Computed values

GaO4V (space group #88) by DFT (r2SCAN) (remark: doubtful: a label or description may not fit the structure that was computed) -> volume 12 Å3/atom
Pt3Se8Ta (space group #12), at 8 gigapascals by r2SCAN+rVV10 -> volume 19 Å3/atom
Al2InMn (space group #139) by MACE-MPA-0 (machine-learned potential) -> volume 17 Å3/atom
Sr3Pt (space group P6322) by hybrid DFT (HSE06) -> volume 43 Å3/atom
Ta2Nb2AsP7 (space group P1) by DFT-PBEsol -> volume 16 Å3/atom
Mn2Pb3Sn (space group #42), under biaxial strain of +1.2% in the (001) plane by DFT-PBEsol -> volume 22 Å3/atom
ZnAuSb (space group P63mc), +3% biaxial strain in the (0001) plane by DFT-PBEsol -> volume 22 Å3/atom
Co5Pd2 (space group #12) by PET-OMat-S (machine-learned potential) -> volume 12 Å3/atom
Ruddlesden–Popper Li2Nb2O7Sr (space group #139), under biaxial strain of +0.5% in the (001) plane by DFT (r2SCAN) -> volume 12 Å3/atom; vs measured: unstrained Li2Nb2O7Sr (I4/mmm): volume = 11.76 Å³/atom (diffraction)
C6FI2N3O6 (space group #5), at 0.5 gigapascals by HSE06+D3 -> volume 16 Å3/atom
Bi2HgSn (space group #131) by PET-OMat-S (machine-learned potential) (remark: doubtful: it relaxed to a cell whose proportions differ from the given one's by over 8%) -> volume 30 Å3/atom
AlAuTi (space group #194), under biaxial strain of -0.75% in the (10-10) plane by PET-OMat-S (machine-learned potential) -> volume 16 Å3/atom
Cl5Hf2O (space group #139) by SevenNet-l3i5 (machine-learned potential) -> volume 28 Å3/atom
Co2FeNPt (space group #123), at 9 gigapascals by MACE-MPA-0 (machine-learned potential) -> volume 10 Å3/atom
NaScW2O8 (space group P-3m1) by DFT (LDA) -> volume 15 Å3/atom
L12 AgPt3 (space group #221), under uniaxial strain of -0.5% in the [110] direction by PET-OMAD-S (machine-learned potential) -> volume 15 Å3/atom; vs measured: unstrained AgPt3 (Pm-3m): volume = 14.83 Å³/atom (diffraction)